formula  space group  system  functional  remark  result  experimental value
Hg2Be4SeTe5  P3m1  -  r2SCAN  -  c33 121.8 GPa; c44 16.20 GPa; Hill-averaged Poisson ratio 0.312; polycrystalline P-wave velocity 3.630 km/s; transverse sound velocity vt of the polycrystalline aggregate 1.895 km/s; Debye temperature from elastic constants 213.9 K  -
y-yttrium disilicate  -  -  HSE06+BSE  -  electron–hole binding energy of the lowest direct excitonic state 0.956 eV; n_BSE(589 nm) 1.786  Y2Si2O7 (phase not stated): refractive index 1.738 (at 589 nm, middle principal value)
Ti5Mo4Fe  P4/mmm  -  r2SCAN  -  mean density of states in a window of roughly ±0.2 eV centred on EF 1.302 states/eV per atom  -
C14H4Se12  P21  using the C14H4S12 cell parameters  rVV10  -  reciprocal of the direction-averaged inverse hole effective mass 0.870 m_0  -
Zn4Cd6SeSTe8  P1  biaxially strained by +1% in the (001) plane, cell otherwise fixed  PBEsol  -  reciprocal of the direction-averaged inverse hole effective mass 0.154 m_0; ΔE vs. the undeformed cell 1.604 meV atom⁻¹; mean in-plane normal stress in the tension-positive convention 1.020 GPa  -
GaAl3BP5  R3m  biaxially strained by +1% in the (10-10) plane, cell otherwise fixed  PBEsol  -  theoretical Eg 0.90 eV  -
B2 CoFe  Pm-3m  -  mBEEF  -  mean density of states in a window of roughly ±0.2 eV centred on EF 0.418 states/eV per atom; Fermi velocity averaged over the Fermi surface 5.787 10⁵ m/s; spin polarization ratio near the Fermi energy -37.88 %; maximum local spin moment 2.981 μB  ordered moment 2.9 μB (for Fe, ordered alloy, neutron diffraction and magnetometer)
BaY2N2  I4/mmm  -  HSE06  -  theoretical Eg 0.18 eV  -
gahnite (zinc aluminate)  -  -  PET-MAD-S 1.6 (machine-learned potential)  -  cell volume per atom 9.4 Å³ per atom  volume 9.46 Å³/atom (diffraction)
CoAu5  P4/mmm  (001) in-plane biaxial strain of +0.75%  PBEsol  -  mean density of states in a window of roughly ±0.2 eV centred on EF 0.727 states/eV per atom; spin polarization ratio near the Fermi energy -64.16 %; maximum local spin moment 1.770 μB; orbital contribution to the magnetic moment of the most magnetic element 0.058 μB; ΔE vs. the undeformed cell 0.713 meV atom⁻¹; mean in-plane normal stress in the tension-positive convention 0.897 GPa  -
B11 TiAg  -  under uniaxial strain of -1.6% in the [110] direction  LDA  doubtful  mean density of states in a window of roughly ±0.2 eV centred on EF 0.544 states/eV per atom; Fermi velocity averaged over the Fermi surface 3.180 10⁵ m/s  -
Os3O6Br5Cl  Fmm2  under uniaxial strain of +2% in the [100] direction  r2SCAN+D3(BJ)  -  distance from O to its farthest first-shell neighbor 1.861 angstrom; average lateral strain -0.772 %  -
K2HgSiTe4  I-42m  +1.5% uniaxial strain along [001]  mBJ  -  electron effective mass 0.43 m_0  -
Fe2Co3Ge  P-3m1  -  r2SCAN  -  cell volume per atom 11.6 Å³ per atom  -
TiTcPtAl  F-43m  -  r2SCAN  -  theoretical Eg 0.26 eV  -
NaCu2LaSb2  P-3m1  -  HSE06  -  theoretical Eg 0.00 eV  -
MnFe2Ni  P4/mmm  (001) in-plane biaxial strain of +0.8%  PBEsol  doubtful  out-of-plane strain ε⊥ for the (001) orientation -0.783 %  -
Pd2CuIn  P4/mmm  +2% biaxial strain in the (110) plane, other dimensions held  WC  doubtful  Fermi velocity averaged over the Fermi surface 5.645 10⁵ m/s  -
CaSrPBr  R3m  -  DSH  -  theoretical Eg 2.81 eV  -
TlAuCdS2  P2/c  -  PBEsol  -  ρ_calc 7.764 g/cm3; average nearest-neighbor distance 2.529 angstrom; unit cell dimension a 6.596 angstrom; unit-cell edge length b 5.457 angstrom; c-axis length 7.132 angstrom; conventional unit cell angle β 105.7 °  -
HfTi2Te6  P-31m  (0001) in-plane biaxial strain of -1.2%  rev-vdW-DF2  -  cell volume per atom 27.2 Å³ per atom  -
K2H2Te  C2/c  -  PBEsol+D3(BJ)  -  theoretical Eg 3.39 eV  -
GaAuTe2  R-3m  -  HSE06  -  theoretical Eg 0.00 eV  -
ScPt5Sb  P4/mmm  under uniaxial strain of +3.6% in the [100] direction  OFR2  -  mean density of states in a window of roughly ±0.2 eV centred on EF 0.159 states/eV per atom; ΔE vs. the undeformed cell 10.96 meV atom⁻¹; uniaxial stress (+ tensile, − compressive) 5.848 GPa  -